DFT results

LDA run on Ta2MoHg in Fm-3m, at 8 GPa (remark: without LO-TO splitting) finished: highest phonon wavenumber at q = 0 (without LO–TO splitting) = 201 cm-1
LDA run on zinc tungsten oxide in P2/c, +1.5% uniaxial deformation along [100] finished: theoretical Eg^dir = 2.840 eV
rSCAN run on BaLu2Ti in P-6m2 finished: theoretical band gap = 0.0 eV
r2SCAN run on Mo3ReS8 in P-6m2 finished: electronic density of states near the Fermi level (within about 0.4 eV) = 0.209 states/eV per atom, spin polarization near the Fermi level = 41.95 %, maximum atom-resolved spin moment = 0.531 μB
r2SCAN run on L12 TiZn3 in Pm-3m finished: C44 = 85.22 GPa, Poisson's ratio from the Hill-averaged bulk and shear moduli = 0.315, aggregate compressional wave velocity VP = 5.050 km s⁻¹, transverse elastic wave velocity in the polycrystal = 2.624 km s⁻¹, elastic-constant Debye temperature TD = 357.5 K
r2SCAN run on HfZrSiGeO8 in I-4m2 finished: theoretical band gap = 5.1 eV
PBEsol run on lanthanum copper oxide in I4/mmm, lattice fixed to that of Nd2CuO4 (remark: doubtful) finished: electronic density of states near the Fermi level (within about 0.2 eV) = 0.163 states/eV per atom
PBE+D3(BJ) run on SnPt3SSe7 in Pm finished: average volume per atom = 21 Å³ per atom
HSE06@PBE run on Ga2TeSe in R3m, P = 2 GPa finished: theoretical Eg^dir = 0.782 eV [measured: GaTe0.5Se0.5 (alloy, monoclinic, C2/m): band gap = 1.8 eV (nanostructure, photoluminescence)]
rev-vdW-DF2 run on manganous bromide in C2/m, P = 1 GPa finished: net spin moment = 0.0 μB/atom
PBE run on MoPt2Ni2Si4 in P3m1 finished: calculated density = 8.653 g/cm3, average nearest-neighbor distance = 2.389 Å, unit-cell edge length a = 3.974 Å, c-axis lattice parameter = 10.05 Å, mean bond length between the Mo site and its 8 nearest neighbours = 2.572 Å
PBEsol run on Sr2HfZrO6 in P4/mmm finished: ΔEf = -3.4 eV per atom
PBE run on CoFe in Fd-3m (remark: doubtful: it includes the strain energy of another functional's geometry) finished: configurational energy (R-3m ordering taken as zero) = 12.80 meV atom⁻¹
rev-vdW-DF2 run on GaPI in P-3m1 finished: average volume per atom = 26 Å³ per atom
PBEsol run on CuNiSn in I4/mmm finished: electronic density of states near the Fermi level (within about 0.2 eV) = 0.430 states/eV per atom
PW91 run on CdPbSe2 in P4/mmm finished: electronic density of states near the Fermi level (within about 0.2 eV) = 0.168 states/eV per atom
SCAN run on WMo in Cmmm finished: electronic density of states near the Fermi level (within about 0.2 eV) = 0.475 states/eV per atom, average Fermi velocity = 8.551 10⁵ m/s, relative total energy (Ama2 phase taken as zero) = -111.3 meV atom⁻¹
LDA run on MgSiN2 in R3m, +3% biaxial strain in the (0001) plane finished: conduction-band effective mass = 0.25 m₀
PBE run on Mo2ReS3Se3, freestanding sheet finished: electronic density of states near the Fermi level (within about 0.2 eV) = 0.442 states/eV per atom
SCAN run on Hg4SSe3 in P3m1 finished: average volume per atom = 28 Å³ per atom
MACE-MPA-0 (machine-learned potential) run on TiIn in P4/mmm finished: average volume per atom = 19 Å³ per atom
LDA run on GeSiO4 in C2, +1.5% biaxial strain in the (001) plane finished: conduction-band effective mass = 0.63 m₀
PBEsol run on Si3GeN4SeO in P1, P1 configuration, 46% heteroatomic pairs finished: unit-cell edge length a = 4.894 Å, length of lattice vector b = 5.532 Å, c-axis lattice parameter = 5.558 Å, calculated density = 3.916 g/cm3, average nearest-neighbor distance = 1.770 Å
r2SCAN run on NaLaZr2O6 in Pmma finished: unit-cell edge length a = 5.767 Å, length of lattice vector b = 8.154 Å, c-axis lattice parameter = 5.731 Å, calculated density = 5.427 g/cm3, average nearest-neighbor distance = 2.138 Å, distance from oxygen to the closest atom in its first coordination shell = 2.024 Å
LDA run on ZrPtS4 in P2/m, biaxially strained by -2% in the (100) plane finished: theoretical band gap = 0.3 eV
PET-OMAD-S (machine-learned potential) run on Ag6ZnSn in Pmm2 (remark: without LO-TO splitting) finished: highest phonon wavenumber at q = 0 (without LO–TO splitting) = 174 cm-1
LDA run on Chevrel-phase Mo6SnS8 (remark: doubtful) finished: electronic density of states near the Fermi level (within about 0.4 eV) = 0.460 states/eV per atom
revPBE run on Ba2FeNbO6 in P4/mmm, +3% biaxial strain in the (001) plane finished: net spin moment = 0.5 μB/atom
PBE run on Zn8S7Se in P3m1 finished: theoretical Eg^dir = 1.486 eV
PBEsol run on Ga4Se3S, freestanding sheet, -0.5% in-plane biaxial strain finished: E(ε) − E(0) = 0.598 meV atom⁻¹, mean normal membrane stress (tension positive) = -0.500 N/m
WC run on HfSi2O6 in C222, biaxially strained by -2.4% in the (100) plane finished: conduction-band effective mass = 0.56 m₀
PBE run on MgHgSe2 in P-4m2, lattice fixed to that of CdHgSe2 finished: B0 = 34 GPa